DFT results

Q: What does SevenNet-l3i5 (machine-learned potential) give for the (100) facet of CdO (P4_2/mnm, no. 136) (12.2-Å-thick slab)?
A: The surface formation energy is 0.48 J/m^2.
Experiment gives CdO (Fm-3m) a mean surface energy of 0.5 J/m² (rough surface enthalpy from heat of dissolution of powder, heat of solution calorimetry).

Task: estimate the PBE result for Cu2O (Pn-3m, no. 224).
Answer: cell volume per atom 13.5 Å³ per atom
In the lab, it shows a volume of 12.96 Å³/atom (diffraction).

Task: estimate the PBEsol result for the (100) surface of LuNi2B2C (I4/mmm) (3.4 Å film) (remark: doubtful: it includes the strain energy of another functional's geometry).
Answer: surface formation energy 2.69 J/m^2

Task: estimate the PET-OMAD-S (machine-learned potential) result for S_Se^{0} in Pb2Sn2S3Se (P1, no. 1) (32-atom supercell, referenced to the pure elements).
Answer: formation energy -0.05 eV

Task: estimate the PBE result for Sn4S3O5 (P1, no. 1) (remark: doubtful: the gap is so narrow that the bands may be inverted).
Answer: effective mass of electrons 0.36 m_0

Task: estimate the HSE06@PBE result for In2NCl (Pmn2_1, no. 31).
Answer: theoretical minimum direct band gap 1.873 eV

Task: estimate the PBEsol result for V_N^{0} (next to 4 Sc and 2 Y) in YSc2N3 (P4/mmm, no. 123) (simulation box of 48 atoms) (remark: doubtful).
Answer: total spin moment per cell 0.230 Bohr magnetons and largest on-site spin moment 0.009 Bohr magnetons

Task: estimate the LDA result for a free-standing 2D crystal of HfSSe (P3m1, no. 156) (1 monolayer) (remark: doubtful).
Answer: ionisation energy 5.94 eV

Q: What does vdW-DF give for Li4GeS3O (Cmc2_1, no. 36)?
A: The harmonic average of the effective mass of holes over crystal directions is 0.914 m_0.

Task: estimate the r2SCAN+rVV10 result for V_Sn^{0} (next to 2 Si and 2 Sn) in Si3GeSn2 (Imm2, no. 44) (30-atom supercell, referenced to the pure elements) (remark: doubtful: it includes the strain energy of another functional's geometry).
Answer: formation energy 1.49 eV

Task: estimate the AM05 result for the (110) facet of 3C-SiC (F-43m, no. 216) (15.4-Å-thick slab passivated with hydrogen).
Answer: ionisation energy 4.95 eV

Q: What does PBEsol give for Zr2TiN3 (P-3m1)?
A: The cell volume per atom is 11.0 Å³ per atom.